Formula, Symmetry, experimental value, Theory, Result
LuCl3, C2/m, -, DFT-HSE06, computed smallest direct gap 6.26 eV
Cs3Cd2I2Br5, I4/mmm, -, DFT-PBEsol, computed smallest direct gap 1.59 eV
BaCa2GeF2, P-3m1, -, DFT-r2SCAN, computed smallest direct gap 0.88 eV
K2CuNbS4, Fddd, -, DFT-HSE06, computed smallest direct gap 3.21 eV
sulvanite-type Cu3TaSe4, P-43m, -, DFT-HSE06, computed smallest direct gap 2.98 eV
LiMnSb, R-3m, -, DFT-HSE06, computed smallest direct gap 1.89 eV
BiPO4, Cm, -, DFT-r2SCAN, computed smallest direct gap 4.62 eV
LuSF, P4/nmm, -, DFT-HSE06, computed smallest direct gap 2.35 eV
Ba2HfPoO6, R-3, -, DFT-HSE06, computed smallest direct gap 4.05 eV; theoretical density 8.04 g cm⁻³; signed distance to the hull of all other phases (positive above) 30 meV atom⁻¹
ZnSnN2, Pmc2_1, -, DFT-HSE06, computed smallest direct gap 1.35 eV; theoretical density 6.56 g cm⁻³; signed distance to the hull of all other phases (positive above) 28 meV atom⁻¹
Sr3PbO4, Pm-3m, -, DFT-HSE06, computed smallest direct gap 2.18 eV
BaCaSn, Pnma, -, DFT-HSE06, computed smallest direct gap 0.68 eV
LaNbN2S, P4mm, -, DFT-PBE, computed smallest direct gap 0.62 eV
MgCdZnP2, P3m1, -, DFT-HSE06, computed smallest direct gap 1.69 eV
BeAl2SiN4, I-4, -, DFT-HSE06, computed smallest direct gap 4.68 eV; theoretical density 3.28 g cm⁻³; signed distance to the hull of all other phases (positive above) 41 meV atom⁻¹
Cs2KBi, P6_3/mmc, -, DFT-HSE06, computed smallest direct gap 0.62 eV
ordered Sn0.5Ge0.5I2, P2/m, -, DFT-HSE06, computed smallest direct gap 2.38 eV; computed band gap including spin-orbit coupling 2.19 eV
ScICl4, C2/c, -, DFT-HSE06, computed smallest direct gap 2.88 eV; computed band gap including spin-orbit coupling 2.70 eV
HgInTe2Br, Pmn2_1, -, r2SCAN+rVV10, computed smallest direct gap 1.09 eV
FeOCl-type HfNCl, -, "HfNCl (R-3m): smallest direct gap = 4.0 eV (powder, optical spectroscopy)", DFT-HSE06, computed smallest direct gap 3.28 eV
Hg2SnF6, P-1, -, DFT-HSE06, computed smallest direct gap 3.84 eV
Al2CF2, P3m1, -, DFT-HSE06, computed smallest direct gap 1.84 eV
MgAu2O4, P2/m, -, DFT-r2SCAN, computed smallest direct gap 1.02 eV
Ba3WO6, Fm-3m, -, DFT-HSE06, computed smallest direct gap 4.13 eV
YOI, P4/nmm, -, DFT-HSE06, computed smallest direct gap 4.70 eV
Li7AuN2, Cmmm, -, DFT-r2SCAN, computed smallest direct gap 0.26 eV
Ba4BeO3Te2, P63/mmc, -, DFT-HSE06, computed smallest direct gap 3.34 eV
NH4Br, P-43m, -, DFT-HSE06, computed smallest direct gap 5.58 eV
Na2PdCl4, Cmmm, -, DFT-HSE06, computed smallest direct gap 1.99 eV
KAgBi2S4, C2/m, -, DFT-HSE06, computed smallest direct gap 1.92 eV
Sc2Te3, Fddd, Sc2Te3 (phase not stated): density = 5.29 g/cm³, DFT-HSE06, computed smallest direct gap 0.69 eV; theoretical density 5.20 g cm⁻³; signed distance to the hull of all other phases (positive above) -64 meV atom⁻¹
RbScZnPo3, Cmcm, -, DFT-HSE06, computed smallest direct gap 1.33 eV